First-principles data

1T-WTe₂ by DFT-r2SCAN (remark: doubtful: it includes the strain energy of another functional's geometry) => energy of formation 0.1 eV/atom; vs experimental value: WTe2 (Pmn21): formation enthalpy -38 kJ/mol (single crystal, 298.15 K, fluorine combustion calorimetry)
TiPtSi (F4̄3m, No. 216) by DFT-PBE => lowest optical phonon at the zone centre (negative if imaginary) 247.3 cm⁻¹, mean electronic relative permittivity 18.24, long-wavelength refractive index (mean over directions) 4.271, birefringence (extraordinary less ordinary index) 0.000
AlBAs2 (P-3m1) by DFT (LDA) => density of states within about 0.2 eV of the Fermi level 0.342 states/eV per atom
Ta₄Ge₃C (P4̄3m, No. 215) by DFT-PBEsol => density of states within about 0.2 eV of the Fermi level 0.548 states/eV per atom
NiAs-type MoN (P6₃/mmc, No. 194) by DFT-PBEsol => density of states within about 0.2 eV of the Fermi level 0.790 states/eV per atom
Pb₂ZrSnO₆ (P4mm, No. 99), -2.4% uniaxial strain along [001] by DFT-PBEsol => volume 14 Å³/atom
hexagonal close-packed Pd by DFT-PBEsol => volume 15 Å³/atom; vs experimental value: Pd (Fm-3m): volume 14.71 Å³/atom (diffraction)
marcasite-type FeSe2 (Pnnm), +2% biaxial strain in the (010) plane by LDA+U (remark: without LO-TO splitting) => top optical phonon 334 cm-1